{"compound": "AsGa", "system": "+1.2% (110) biaxial strain", "method": "DFT-r2SCAN", "calculated lowest direct band-gap energy E_dir [eV]": 0.719, "measured": "unstrained AsGa (F-43m): band gap 1.42 eV (296 K, photoluminescence peak)"}
{"compound": "Ca2AuAs", "space_group": "Fm-3m", "system": "+3% biaxial strain in the (110) plane", "method": "DFT-HSE06", "calculated lowest direct band-gap energy E_dir [eV]": 0.239}
{"compound": "BiTeF", "space_group": "P63mc", "method": "HSEsol", "calculated lowest direct band-gap energy E_dir [eV]": 1.878}
{"compound": "KCu3O2", "space_group": "R-3m", "system": "at 2.5 GPa", "method": "BLYP", "calculated lowest direct band-gap energy E_dir [eV]": 1.725}
{"compound": "orthorhombic AlGaIn2Sb4", "space_group": "Fmm2", "method": "LAK", "calculated lowest direct band-gap energy E_dir [eV]": 0.491}
{"compound": "zincblende BN", "method": "PBE0", "calculated lowest direct band-gap energy E_dir [eV]": 11.23, "measured": "BN (hexagonal (layered), P63/mmc): smallest direct gap 6.42 eV (film, 300 K, photocurrent excitation spectroscopy)"}
{"compound": "monoclinic ordered W0.25Mo0.75O3", "space_group": "Pm", "system": "+2% (001) biaxial strain", "method": "HSE06@PBE", "calculated lowest direct band-gap energy E_dir [eV]": 4.192}
{"compound": "trigonal ordered MoSe0.25Te1.75", "space_group": "P3m1", "method": "DFT-HSE06", "calculated lowest direct band-gap energy E_dir [eV]": 0.793}
{"compound": "monoclinic AgF3Li2", "space_group": "C2/m", "method": "BLYP", "remark": "doubtful: it relaxed to a cell whose proportions differ from the given one's by over 8%", "calculated lowest direct band-gap energy E_dir [eV]": 2.245}
{"compound": "rhombohedral CdMgO6Sn2", "space_group": "R3", "system": "biaxially strained by +3% in the (0001) plane, cell otherwise fixed", "method": "PBE+D3", "calculated lowest direct band-gap energy E_dir [eV]": 1.265}
{"compound": "cubic SrTiO3", "space_group": "Pm-3m", "method": "GW (G₀W₀@PBE)", "calculated lowest direct band-gap energy E_dir [eV]": 3.762, "measured": "smallest direct gap 3.75 eV (cubic perovskite)"}
{"compound": "CaO", "system": "using the SrO cell parameters", "method": "DFT-HSE06", "calculated lowest direct band-gap energy E_dir [eV]": 4.537, "measured": "unstrained CaO (phase not stated): smallest direct gap 6.93 eV (85 K, from exciton states)"}
{"compound": "monoclinic AlBIn2P4", "space_group": "Cm", "method": "PBE+D3(BJ)", "calculated lowest direct band-gap energy E_dir [eV]": 0.266}
{"compound": "cubic O2Zr", "method": "HSE06@PBE", "calculated lowest direct band-gap energy E_dir [eV]": 5.591, "measured": "O2Zr (monoclinic, P21/c): smallest direct gap 5.3 eV (electron energy loss spectroscopy)"}
{"compound": "ordered Mg0.5Hg0.5Cl2", "system": "2D slab", "method": "MS2", "calculated lowest direct band-gap energy E_dir [eV]": 3.332}
{"compound": "monoclinic CuLiO", "space_group": "C2/c", "system": "at a pressure of 2.5 GPa", "method": "r2SCAN+D3(BJ)", "calculated lowest direct band-gap energy E_dir [eV]": 0.474}
{"compound": "tetragonal BaO6PbSn2", "space_group": "P4/mmm", "system": "-3% strain along the [110] axis, no transverse cell relaxation", "method": "AM05", "calculated lowest direct band-gap energy E_dir [eV]": 1.518}
{"compound": "monoclinic GeN2OSi", "space_group": "Cm", "system": "uniaxially strained by +3% along [010]", "method": "GLLB-SC", "calculated lowest direct band-gap energy E_dir [eV]": 5.297}
{"compound": "orthorhombic AlGa5P6", "space_group": "C222", "system": "-2.4% (001) biaxial strain", "method": "HSE06@PBE", "calculated lowest direct band-gap energy E_dir [eV]": 2.206}
{"compound": "orthorhombic ordered Si0.5Ge0.5", "space_group": "Pmm2", "method": "DFT-HSE06", "calculated lowest direct band-gap energy E_dir [eV]": 1.281}
{"compound": "trigonal ordered Ga0.5Al0.5N", "space_group": "P3m1", "system": "biaxially strained by +2% in the (0001) plane, cell otherwise fixed", "method": "DFT-PBE", "calculated lowest direct band-gap energy E_dir [eV]": 2.108}
{"compound": "ε-InSe", "space_group": "P-6m2", "system": "-1.5% biaxial strain in the (0001) plane", "method": "HSE03", "calculated lowest direct band-gap energy E_dir [eV]": 1.188, "measured": "unstrained InSe (P-6m2): band gap 1.31 eV (4 K, near-band-edge photoluminescence peak)"}
{"compound": "Cd4P6ICl", "space_group": "C2", "system": "-1.6% biaxial strain in the (010) plane", "method": "GLLB-SC", "calculated lowest direct band-gap energy E_dir [eV]": 2.423}
{"compound": "tetragonal Al2LaO6Y", "space_group": "P4/mmm", "method": "HSE06@PBE", "calculated lowest direct band-gap energy E_dir [eV]": 5.325}
{"compound": "CdZnO2", "space_group": "P3m1", "system": "-1.5% biaxial strain in the (0001) plane, other dimensions held", "method": "DFT-HSE06", "calculated lowest direct band-gap energy E_dir [eV]": 0.811}
{"compound": "GaInS3", "system": "2D slab", "method": "HSE03", "calculated lowest direct band-gap energy E_dir [eV]": 1.599}
{"compound": "PtPdSe3S", "space_group": "P21", "system": "+3% uniaxial strain along [010], other dimensions held", "method": "HSE06@PBE", "calculated lowest direct band-gap energy E_dir [eV]": 1.417}
{"compound": "rhombohedral MoS2", "method": "HSE06@PBE", "calculated lowest direct band-gap energy E_dir [eV]": 2.227}
{"compound": "orthorhombic Al2NbO8Ta", "space_group": "Pnc2", "method": "DFT-PBE", "calculated lowest direct band-gap energy E_dir [eV]": 3.076}
{"compound": "trigonal C3Si2Ti", "space_group": "P3m1", "method": "DFT-r2SCAN", "calculated lowest direct band-gap energy E_dir [eV]": 0.881}
{"compound": "MgGaAlO4", "space_group": "Imma", "system": "+1.5% biaxial strain in the (001) plane", "method": "GLLB-SC", "calculated lowest direct band-gap energy E_dir [eV]": 6.737}
{"compound": "BiSbSe2Te", "system": "2D slab", "method": "DFT (LDA)", "calculated lowest direct band-gap energy E_dir [eV]": 1.131}